DFT results

BaAu4Al4 (I4/m) / r2SCAN, harmonic / lowest Γ-point optical phonon frequency (r2SCAN, negative if imaginary): 22 cm-1 / highest Γ-point phonon frequency without LO-TO splitting (r2SCAN): 368 cm-1 / lowest r2SCAN vibrational frequency among modes that double the unit cell (negative for an imaginary mode): -9 cm-1 / r2SCAN most negative phonon frequency (0 if no imaginary modes): -9 cm-1 / highest phonon frequency calculated with r2SCAN: 371 cm-1
BaTaO2N (P4/mmm) / r2SCAN, harmonic / lowest Γ-point optical phonon frequency (r2SCAN, negative if imaginary): -311 cm-1 / highest Γ-point phonon frequency without LO-TO splitting (r2SCAN): 523 cm-1 / lowest r2SCAN vibrational frequency among modes that double the unit cell (negative for an imaginary mode): -244 cm-1 / r2SCAN most negative phonon frequency (0 if no imaginary modes): -311 cm-1 / highest phonon frequency calculated with r2SCAN: 884 cm-1
Sr2ZnWO6 (strontium zinc tungstate) (P2_1/c) / r2SCAN, harmonic / lowest Γ-point optical phonon frequency (r2SCAN, negative if imaginary): 69 cm-1 / highest Γ-point phonon frequency without LO-TO splitting (r2SCAN): 840 cm-1 / lowest r2SCAN vibrational frequency among modes that double the unit cell (negative for an imaginary mode): 53 cm-1 / r2SCAN most negative phonon frequency (0 if no imaginary modes): 0 cm-1 / highest phonon frequency calculated with r2SCAN: 840 cm-1 / mean phonon wavenumber at the r²SCAN level: 310 cm-1; vs lab value: highest zone-centre phonon 855 cm⁻¹ (powder, Raman)
Li2Ag6Al (P4_2/mnm) / r2SCAN, harmonic / lowest Γ-point optical phonon frequency (r2SCAN, negative if imaginary): 36 cm-1 / highest Γ-point phonon frequency without LO-TO splitting (r2SCAN): 335 cm-1 / lowest r2SCAN vibrational frequency among modes that double the unit cell (negative for an imaginary mode): 21 cm-1 / r2SCAN most negative phonon frequency (0 if no imaginary modes): 0 cm-1 / highest phonon frequency calculated with r2SCAN: 336 cm-1 / mean phonon wavenumber at the r²SCAN level: 161 cm-1
LaSbS3 (P2_1/c) / r2SCAN, harmonic / lowest Γ-point optical phonon frequency (r2SCAN, negative if imaginary): 24 cm-1 / highest Γ-point phonon frequency without LO-TO splitting (r2SCAN): 355 cm-1 / lowest r2SCAN vibrational frequency among modes that double the unit cell (negative for an imaginary mode): -31 cm-1 / r2SCAN most negative phonon frequency (0 if no imaginary modes): -31 cm-1 / highest phonon frequency calculated with r2SCAN: 362 cm-1
Sb7(PF6)F34 (P-1) / r2SCAN+rVV10, harmonic (remark: relaxed again to a volume 10% smaller than its try's) / lowest Γ-point optical phonon frequency (r2SCAN, negative if imaginary): 43 cm-1 / highest Γ-point phonon frequency without LO-TO splitting (r2SCAN): 975 cm-1 / lowest r2SCAN vibrational frequency among modes that double the unit cell (negative for an imaginary mode): 27 cm-1 / r2SCAN most negative phonon frequency (0 if no imaginary modes): 0 cm-1 / highest phonon frequency calculated with r2SCAN: 986 cm-1 / mean phonon wavenumber at the r²SCAN level: 328 cm-1
Ba3Sr4O7 (R-3m) / r2SCAN, harmonic / lowest Γ-point optical phonon frequency (r2SCAN, negative if imaginary): 40 cm-1 / highest Γ-point phonon frequency without LO-TO splitting (r2SCAN): 440 cm-1 / lowest r2SCAN vibrational frequency among modes that double the unit cell (negative for an imaginary mode): 22 cm-1 / r2SCAN most negative phonon frequency (0 if no imaginary modes): 0 cm-1 / highest phonon frequency calculated with r2SCAN: 443 cm-1 / mean phonon wavenumber at the r²SCAN level: 194 cm-1
Pd2Te (Pnma) / r2SCAN+rVV10, harmonic / lowest Γ-point optical phonon frequency (r2SCAN, negative if imaginary): 4 cm-1 / highest Γ-point phonon frequency without LO-TO splitting (r2SCAN): 211 cm-1 / lowest r2SCAN vibrational frequency among modes that double the unit cell (negative for an imaginary mode): 4 cm-1 / r2SCAN most negative phonon frequency (0 if no imaginary modes): 0 cm-1 / highest phonon frequency calculated with r2SCAN: 211 cm-1 / mean phonon wavenumber at the r²SCAN level: 117 cm-1